Calculated properties

When cubic CdPbO3 (Pm-3m) is calculated with PBEsol, the atomic volume is 14.6 Å^3/atom.

When TaNF (P3m1) is calculated with rev-vdW-DF2, the atomic volume is 13.4 Å^3/atom.

When tetragonal LiAgIn2Te4 (I-4) is calculated with PBEsol, the atomic volume is 32.7 Å^3/atom.

When delafossite AgAlO2 (R-3m) (-1.2% uniaxial strain along [0001]) is calculated with PET-OMat-S (machine-learned potential), the atomic volume is 11.3 Å^3/atom. Experiment gives unstrained AgAlO2 (P63/mmc) a volume of 11.09 Å³/atom (diffraction).

When orthorhombic Fe2CoNi (Pmmm) (-1% biaxial strain in the (001) plane) is calculated with PET-OMat-S (machine-learned potential), the atomic volume is 10.2 Å^3/atom.

When Ta2W3MoN6 (Amm2) (+4.5% uniaxial strain along [010]) is calculated with TPSS, the atomic volume is 10.8 Å^3/atom.

We ran PBEsol on tetragonal KMgBi (P4/nmm) and found that its atomic volume is 33.0 Å^3/atom.

We ran PBE on trigonal Zr2HfSe6 (P-3m1) and found that its atomic volume is 23.8 Å^3/atom.

When cubic K3TeF (Pm-3m) (-2.4% biaxial strain in the (001) plane) is calculated with PET-OMat-S (machine-learned potential), the atomic volume is 29.2 Å^3/atom.

We ran LDA on rhombohedral Bi5Sb3 (R3m) and found that its atomic volume is 32.1 Å^3/atom.

We ran PBE on cubic La2NiTiS6 (Fm-3m) and found that its atomic volume is 20.0 Å^3/atom.

We ran MACE-MPA-0+D3(BJ) (machine-learned potential) on tetragonal Hf2SnSiO8 (I-4m2) (+3% biaxial strain in the (100) plane) and found that its atomic volume is 12.5 Å^3/atom.

When SnBi2Se4 (Fmmm) is calculated with GFN1-xTB (tight binding), the atomic volume is 25.3 Å^3/atom.

We ran r2SCAN on corundum-type Cr2O3 (-2% biaxial strain in the (10-10) plane) and found that its atomic volume is 9.5 Å^3/atom. As measured, unstrained Cr2O3 (R-3c) has a volume of 9.65 Å³/atom (diffraction).

When rhombohedral TaNbCN (R-3m) (R-3m order with 12% unlike pairs) is calculated with PET-MAD-S 1.6 (machine-learned potential), the atomic volume is 11.1 Å^3/atom.

When rhombohedral ordered Al0.5In1.5O3 (R3) (-1% biaxial strain in the (10-10) plane) is calculated with PBE, the atomic volume is 11.8 Å^3/atom.